Calculated properties

anticotunnite Na$_{2}$S by HSE03 -> computed smallest direct gap 3.038 eV
Al$_{3}$La$_{2}$O$_{9}$Y in Cmmm, +1.6% (001) biaxial strain by optB88-vdW -> hole mass (harmonic mean over directions) 0.873 m_e
O$_{5}$RuW in I4mm, external pressure of 1.5 GPa by PET-OMat-S (machine-learned potential) -> volume 17 Å³/atom
HfNbO₄ in Pmmn, at 8 GPa by BLYP -> volume 11 Å³/atom
Ge$_{2}$SbScSe$_{5}$, two-dimensional crystal by PBEsol -> hole mass (harmonic mean over directions) 0.247 m_e
Ge$_{4}$NiPd$_{3}$ in Pm by PBEsol -> energy of formation -0.5 eV/atom
ordered Sn$_{0.5}$Ge$_{0.5}$Se$_{2}$, two-dimensional crystal, under an in-plane biaxial strain of +2.4% by LDA (remark: doubtful: the gap is so narrow that the bands may be inverted) -> hole mass (harmonic mean over directions) 0.365 m_e
MgNb2O6 in P42/mnm by HSE06 -> computed band gap 3.6 eV; vs expt.: MgNb2O6 (Pbcn): optical gap 4.2 eV (single crystal, 15 K, optical absorption edge)
AgC$_{2}$ZnZr in I$\bar{4}$m2, -2.4% (001) biaxial strain by PBE -> strain normal to the (001) plane 1.746 %
Sb$_{2}$Te$_{3}$, two-dimensional crystal by PBEsol -> lattice constant a 4.222 Å, lattice constant b 10.43 Å, mean distance to the nearest neighbour 2.903 Å, height between the outermost atoms 6.477 Å
CoCu$_{2}$ in I4/mmm, +2% (110) biaxial strain, out-of-plane dimension fixed by r²SCAN -> computed band gap 0.0 eV
NbNi$_{9}$TaTi in P4mm by PBE -> energy of formation -0.3 eV/atom
MgZnSSe in P3m1, +3% biaxial strain in the (0001) plane, other dimensions held by revPBE -> computed smallest direct gap 1.640 eV
Ta4VN5 in I4/m by SevenNet-l3i5 (machine-learned potential) -> shear modulus (Hill average) 70.46 GPa, Young's modulus (Hill average) 197.3 GPa, elastic constant C11 433.0 GPa, elastic constant C12 325.1 GPa, elastic constant C13 221.3 GPa, elastic constant C33 558.7 GPa
Ta3NbS4Se4 in P3m1 by PBE+D3(BJ) (remark: doubtful) -> density of states within about 0.4 eV of the Fermi level 0.653 states/eV per atom
SnGe2SiO8 in Cmm2 by MACE-MPA-0+D3(BJ) (machine-learned potential) -> shear modulus (Hill average) 133.0 GPa, Young's modulus (Hill average) 333.5 GPa
CoNi3Al4 in Im-3m by LDA -> net moment 0.0 μB/atom
ordered CdS₀.₂₅Se₀.₂₅Te₀.₅ in Pm, -2.4% (001) biaxial strain by optB88-vdW -> energy relative to the unstrained cell 6.579 meV/atom, mean in-plane stress, positive in tension -1.368 GPa
BiBr$_{6}$Cs$_{2}$Tl in Fm$\bar{3}$m by HSE06 -> computed smallest direct gap 2.326 eV
Bi$_{4}$Ca$_{2}$FeMo in P$\bar{4}$m2, external pressure of 3 GPa by PBE -> net moment 0.3 μB/atom
AlAsGa$_{4}$Sb$_{4}$ in Cm by PBE -> energy of formation -0.2 eV/atom
rock-salt InSe by PBEsol -> volume 24 Å³/atom
AlCu$_{2}$GaSe$_{4}$ in I$\bar{4}$ by rSCAN -> hole mass (harmonic mean over directions) 0.302 m_e
BaO$_{6}$PbZr$_{2}$ in Pmm2, uniaxial strain ε = +3% along [001] by rVV10 -> computed band gap 3.4 eV
Al$_{2}$Pd in Fm$\bar{3}$m by PBE (remark: without LO-TO splitting) -> top optical phonon 269 cm-1
FeNiO$_{4}$Pd$_{2}$ in C2/m by r²SCAN (remark: doubtful: it includes the strain energy of another functional's geometry) -> energy of formation -1.0 eV/atom
empressite (AgTe) by PBE -> volume 27 Å³/atom; vs expt.: volume 25.74 Å³/atom (diffraction)
Ca$_{2}$N$_{2}$Zn in I4/mmm, uniaxial strain ε = -2.4% along [110] by PBE -> computed band gap 0.7 eV; vs expt.: unstrained Ca2N2Zn (crystalline Ca2N2Zn, I4/mmm): band gap 1.6 eV (powder)
AlSiGeTaO8 in I-4m2, +1% biaxial strain in the (001) plane, other dimensions held by GLLB-SC -> computed smallest direct gap 6.473 eV
defect pyrochlore CsO$_{6}$W$_{2}$, +3% (001) biaxial strain by PBE -> volume 16 Å³/atom
ordered Hf$_{0.25}$Ti$_{0.75}$N in P4/mmm by SevenNet-l3i5 (machine-learned potential) -> energy of formation -1.8 eV/atom
Si7C in Amm2, -1.2% biaxial strain in the (001) plane by r²SCAN -> longest distance from Si to its first shell of neighbours 2.379 Å, strain normal to the (001) plane 0.872 %